First-principles data

compound; space group; case; theory; remark; result; experimental value
monoclinic Ba6SSe4; C2/m, #12; -; PET-OMat-S (machine-learned potential); -; formation enthalpy -1.84 eV/atom; -
orthorhombic Al2In3P3Sb2; Imm2, #44; uniaxial strain ε = +0.5% along [100]; r²SCAN; -; calculated smallest direct gap 0.868 eV; -
orthorhombic Ir2Pd3RuSi3; Amm2, #38; -; r²SCAN+SOC; -; electronic density of states near the Fermi level (within about 0.4 eV) 0.633 states/eV per atom; -
tetragonal BrEuO; P4/nmm, #129; uniaxial strain ε = +0.8% along [001]; HSE06+D3(BJ); doubtful; calculated bandgap energy 2.24 eV; -
AuCoO2; P63/mmc; -0.75% uniaxial strain along [0001]; r²SCAN+rVV10; -; mean atomic volume 10.8 Å³ per atom; -
PtPdAgIn; Pmmm; -; vdW-DF-cx; -; electronic density of states near the Fermi level (within about 0.2 eV) 0.207 states/eV per atom; -
tetragonal HfIr2Sc; P4/mmm, #123; -; r²SCAN+rVV10; -; mean atomic volume 17.0 Å³ per atom; -
rhombohedral Ni2PdSn4; R-3m, #166; -; GGA-PBEsol; -; electronic density of states near the Fermi level (within about 0.2 eV) 0.349 states/eV per atom; -
tetragonal CMn2Sn2Zr2; I4/mmm, #139; -; SevenNet-l3i5 (machine-learned potential); -; minimum optical phonon frequency ω_min at the Γ point (imaginary modes negative) 71.40 cm-1; -
tetragonal AgNiSi2Zr; I-4m2, #119; -; r²SCAN; -; formation enthalpy -0.44 eV/atom; -
Gd2Zn2In; P4/mbm; on the lattice of Gd2Cu2In; HSE; -; "electronic density of states near the Fermi level (within about 0.2 eV) 0.456 states/eV per atom; spin polarization P close to the Fermi level -3.92 %; maximum local spin moment 7.273 Bohr magnetons"; -
orthorhombic ClSeY; Pmmn, #59; -; DFT-LDA; -; calculated smallest direct gap 2.183 eV; -
C14 Laves phase Re2U; -; uniaxial strain ε = +2% along [0001]; MACE-MPA-0 (machine-learned potential); -; mean atomic volume 18.2 Å³ per atom; unstrained Re2U (P63/mmc): volume = 18.24 Å³/atom (diffraction)
monoclinic Cu2In3O6Ti; C2/m, #12; -; WC; -; electronic density of states near the Fermi level (within about 0.4 eV) 0.278 states/eV per atom; -
monoclinic O5Sc2Sr2; C2/m, #12; -; MACE-MPA-0 (machine-learned potential); -; "isotropic shear modulus μ (Hill approximation) 45.96 GPa; E_Hill 116.7 GPa; Poisson's ratio from the Hill-averaged bulk and shear moduli 0.270; longitudinal wave speed c_L in a polycrystal 5.907 km/s; transverse wave speed c_T in a polycrystalline solid 3.316 km/s; θ_D from elastic constants 443.1 K"; -
hexagonal S4Sb3; P63/m, #176; -; r²SCAN+SOC; -; electronic density of states near the Fermi level (within about 0.4 eV) 0.369 states/eV per atom; -
Ti2MnPt2CuIn2; P-4m2; -; r²SCAN; -; net spin moment 0.53 Bohr magnetons per atom; -
rhombohedral Be5Cd3Se4Te4; R3m, #160; -; PET-OMat-S (machine-learned potential); -; "elastic tensor component C44 22.57 GPa; Poisson's ratio from the Hill-averaged bulk and shear moduli 0.288; longitudinal wave speed c_L in a polycrystal 3.966 km/s; transverse wave speed c_T in a polycrystalline solid 2.165 km/s; θ_D from elastic constants 247.4 K"; -
tetragonal ordered Ga0.5Al0.5As; P-4m2, #115; +1.8% shear, axes [100] and [001]; GGA-PBEsol; without LO-TO splitting; highest Γ-point phonon frequency 384 cm-1; -
FeCoNi6; P4/mmm; -; r²SCAN; -; calculated bandgap energy 0.00 eV; -
Ga2SbNAs2; P3m1; -; vdW-DF2; -; mean atomic volume 23.1 Å³ per atom; -
cubic Cu3S4Sb; P-43m, #215; -; revTPSS; -; calculated bandgap energy 0.00 eV; Cu3S4Sb (famatinite, I-42m): band gap = 0.74 eV (298 K)
monoclinic C6H7NO3; P21/m, #11; pressure: 1.5 GPa; HSE06+D3(BJ); doubtful; direction-averaged hole mass m_h (harmonic mean) 2.062 m_0; -
monoclinic Co3Sn4; C2/m, #12; NSP calculation; r²SCAN; -; calculated bandgap energy 0.00 eV; -